Simulation summary

Within SOGGA11, hexagonal Mo₄ZnInC₂ (space group P-6m2) is found to have an average volume per atom of 14 Å³ per atom.

Sc2TeS (space group R3m) (+1% biaxial strain in the (11-20) plane) was studied in vdW-DF, where its average volume per atom equals 23 Å³ per atom.

Within PET-OMAD-S+D3(BJ) (machine-learned potential), kesterite Cu2ZnGeS4 (space group I-4) is found to have an average volume per atom of 18 Å³ per atom.

tetragonal Ir₂GaAl (space group P4/mmm) was studied in DFT-LDA, where its average volume per atom equals 13 Å³ per atom.

hexagonal YInS₂ (space group P6₃/mmc) was studied in MACE-MPA-0 (machine-learned potential), where its average volume per atom equals 26 Å³ per atom.

Within r2SCAN meta-GGA, Cs2BaMnBr6 (space group P-3m1) is found to have an average volume per atom of 42 Å³ per atom.

AgAlSnTeS3 (space group P1) was studied in r2SCAN meta-GGA, where its average volume per atom equals 27 Å³ per atom.

Within N12, trigonal Pt₃AuInSn (space group P3m1) is found to have an average volume per atom of 17 Å³ per atom.

Within r2SCAN meta-GGA, tetragonal CaIn₂Zn₃ (space group P4/mmm) is found to have an average volume per atom of 21 Å³ per atom.

Within MS-B86bl, orthorhombic SrHg₂Al₂ (space group Fmmm) is found to have an average volume per atom of 24 Å³ per atom.

Within r2SCAN meta-GGA, monoclinic Pb₄Ge₂S₃Se₃ (space group C2/m) is found to have an average volume per atom of 26 Å³ per atom.

Within DFT (PBEsol), rhombohedral In₂Al₃N₅ (space group R-3m) (P = 2.5 GPa) is found to have an average volume per atom of 10 Å³ per atom.

Within N12, hexagonal NaKTe (space group P-62m) is found to have an average volume per atom of 36 Å³ per atom. When NaKTe (Pnma) is measured, the volume is 33.78 Å³/atom (diffraction).

tetragonal PdZn₃ (space group I4/mmm) was studied in N12, where its average volume per atom equals 14 Å³ per atom.

rhombohedral CdZn₃O₄ (space group R-3m) was studied in r2SCAN meta-GGA, where its average volume per atom equals 11 Å³ per atom.

Within r2SCAN-L, hexagonal SiSn (space group P-6m2) (P = 1 GPa) is found to have an average volume per atom of 27 Å³ per atom.

Within DFT (PBEsol), CdMg2O3 (space group P3m1) is found to have an average volume per atom of 13 Å³ per atom.

Within DFT (PBEsol), tetragonal AgAlSiTe₄ (space group I-4) is found to have an average volume per atom of 30 Å³ per atom.

orthorhombic K₂PtS₂ (space group Cmc2₁) was studied in vdW-DF3-opt1, where its average volume per atom equals 24 Å³ per atom. As measured, K2PtS2 (Immm) has a volume of 23.82 Å³/atom (diffraction).

cubic MgScPtCu (space group F-43m) was studied in r2SCAN meta-GGA, where its average volume per atom equals 16 Å³ per atom.

Within r2SCAN+D4+SOC, AgGa2AsS2 (space group I-4m2) is found to have an average volume per atom of 22 Å³ per atom.

kotulskite (PdTe) (space group P63/mmc) was studied in HSE12, where its average volume per atom equals 21 Å³ per atom. In experiments on it, the volume is 21.17 Å³/atom (diffraction).

Within optB88-vdW, hexagonal YHCl₂ (space group P6₃/mmc) is found to have an average volume per atom of 19 Å³ per atom.

orthorhombic AuAg₂ (space group Immm) was studied in TM, where its average volume per atom equals 17 Å³ per atom.

Within vdW-DF2, tetragonal Y₂LuAlO (space group P4/mmm) is found to have an average volume per atom of 22 Å³ per atom.

tetragonal disodium telluride (space group P4/nmm) was studied in PBEsol+D3, where its average volume per atom equals 28 Å³ per atom. In the lab, Na2Te (Fm-3m) shows a volume of 32.60 Å³/atom (diffraction).

Within LDA+U, tetragonal ZnAlBTe₄ (space group I-4) is found to have an average volume per atom of 27 Å³ per atom.

Within rev-vdW-DF2, SiTe (space group Cmc21) is found to have an average volume per atom of 28 Å³ per atom.

monoclinic Pb₂SnZnSe₄ (space group Pm) was studied in r2SCAN meta-GGA, where its average volume per atom equals 31 Å³ per atom.

Within r2SCAN meta-GGA, monoclinic Rh₄As₄Se₃S (space group Cm) is found to have an average volume per atom of 18 Å³ per atom.

Within PET-OMat-S (machine-learned potential), MnPb (space group P213) is found to have an average volume per atom of 21 Å³ per atom.

Within r2SCAN meta-GGA, tetragonal Ti₃Fe₂Zn (space group P4/mmm) (P = 2.5 GPa) is found to have an average volume per atom of 13 Å³ per atom.